{"compound": "lithium arsenide", "space_group": "P6/mmm", "system": "neutral V_Li (6-fold site), 32-atom simulation cell, As-rich chemical potentials", "method": "MACE-MPA-0+D3(BJ) (machine-learned potential)", "defect formation energy [eV]": 0.95}
{"compound": "Fe2CoNi", "space_group": "P4/mmm", "system": "(110) surface, 5.1 Å film", "method": "DFT-LDA", "mean distance to the nearest neighbour [Å]": 2.392, "distance between the film's outermost nuclei [Å]": 3.454, "shortest distance between two atoms [Å]": 2.383}
{"compound": "NiAg", "space_group": "Pm-3m", "system": "(110)-oriented surface, film 17.0 angstroms in thickness", "method": "DFT (PBEsol)", "work function [eV]": 4.82}
{"compound": "NaPt2Se3", "space_group": "P63mc", "system": "neutral V_Se (site 1 of 2), 24-atom supercell, referenced to the pure elements", "method": "DFT (PBE)", "remark": "doubtful: it includes the strain energy of another functional's geometry", "defect formation energy [eV]": 2.37}
{"compound": "AgAl6", "space_group": "C2/m", "system": "neutral Ag-on-Al antisite (next to 3 Ag and 9 Al), 28-atom cell, Al-rich", "method": "PET-MAD-S 1.6 (machine-learned potential)", "defect formation energy [eV]": -0.10}
{"compound": "3C-aluminum nitride", "system": "(110)-oriented surface, film 7.8 angstroms in thickness", "method": "SCAN", "remark": "doubtful: it includes the strain energy of another functional's geometry", "surface energy [J/m²]": 2.51}
{"compound": "tetragonal zirconia", "system": "Ti_Zr, sublattice concentration 1/8", "method": "DFT (PBEsol)", "lattice constant a [Å]": 3.591, "lattice constant c [Å]": 5.079, "mean distance from the doped site to its 4 nearest neighbours [Å]": 1.879, "change in volume per atom [%]": -1.678}
{"compound": "ordered MoS1.5Se0.5", "space_group": "Cm", "system": "2D sheet, 2-layer-thick film", "method": "r²SCAN+rVV10", "remark": "doubtful", "ionization potential [eV]": 5.88}
{"compound": "GaAlPSb", "space_group": "R3m", "method": "DFT (PBEsol)", "density of states within about 0.2 eV of the Fermi level [states/eV per atom]": 0.039}
{"compound": "BaCdPF", "space_group": "P4/nmm", "system": "(100)-oriented surface, film 13.1 angstroms in thickness", "method": "r2SCAN meta-GGA", "electron affinity [eV]": 2.27}
{"compound": "rocksalt cadmium oxide", "system": "(001)-oriented surface, film 9.4 angstroms in thickness", "method": "optB86b-vdW", "work function [eV]": 5.10}
{"compound": "Janus SnSSe", "space_group": "P3m1", "system": "2D sheet, 3-layer-thick film", "method": "HSE06 hybrid DFT", "calculated band gap [eV]": 1.31, "lab value": "SnSSe (alloy, P-3m1): band gap = 1.59 eV (nanostructure, diffuse reflectance)"}
{"compound": "CsBaI3", "space_group": "Pnma", "system": "(100)-oriented surface, film 9.1 angstroms in thickness", "method": "WC", "ionization potential [eV]": 5.74}
{"compound": "In3NPAs", "space_group": "P3m1", "system": "neutral V_P, periodic cell with 24 atoms", "method": "DFT (PBEsol)", "density of states within about 0.4 eV of the Fermi level [states/eV per atom]": 0.222}
{"compound": "SnSi4C3Ge2", "space_group": "P3m1", "system": "neutral C vacancy (site 2 of 3), 30-atom cell", "method": "r2SCAN meta-GGA", "density of states within about 0.4 eV of the Fermi level [states/eV per atom]": 0.179}
{"compound": "Au3NbSeS3", "space_group": "R3m", "method": "DFT (PBE)", "mean electron mass [electron masses]": 0.23}
{"compound": "Ga3AsSb2", "space_group": "Imm2", "system": "(100)-oriented surface, film 8.6 angstroms in thickness", "method": "DFT-LDA", "ionization potential [eV]": 4.77}
{"compound": "ζ-Nb4C3", "system": "(11-20)-oriented surface, film 6.2 angstroms in thickness", "method": "DFT (PBEsol)", "calculated band gap [eV]": 0.00}
{"compound": "ZrTi2SnTe8", "space_group": "P2/m", "system": "neutral Ti_Te (next to 2 Ti and 1 Zr), 24-atom supercell, referenced to the pure elements", "method": "r²SCAN+rVV10", "remark": "doubtful: it includes the strain energy of another functional's geometry", "defect formation energy [eV]": 1.89}
{"compound": "SrF2", "space_group": "Pnma", "system": "(010) surface, 3.8 Å film", "method": "HSE06@PBE", "ionization potential [eV]": 10.17, "lab value": "SrF2 (Fm-3m): ionisation energy = 10.96 eV (printed as work function, Fermi energy plus half the gap)"}
{"compound": "SnGeSeTe", "space_group": "R3m", "system": "(11-20)-oriented surface, film 4.2 angstroms in thickness", "method": "DFT (PBEsol)", "surface energy [J/m²]": 0.27}
{"compound": "ordered AlTe0.5Se0.5", "space_group": "R3m", "system": "neutral V_Se, periodic cell with 28 atoms", "method": "HSE06@PBE", "calculated widest gap near the Fermi level [eV]": 1.139, "calculated gap between filled and empty levels [eV]": 1.139}
{"compound": "cupric oxide", "space_group": "P42/mmc", "system": "(101)-oriented surface, film 7.7 angstroms in thickness", "method": "DFT (PBEsol)", "remark": "doubtful: it includes the strain energy of another functional's geometry", "surface energy [J/m²]": 0.83}
{"compound": "HfZrS2Te2", "space_group": "Pm", "method": "r²SCAN+D3(BJ)", "lattice constant a [Å]": 6.573, "lattice constant b [Å]": 3.792, "lattice constant c [Å]": 13.03, "β of the conventional cell [°]": 90.44}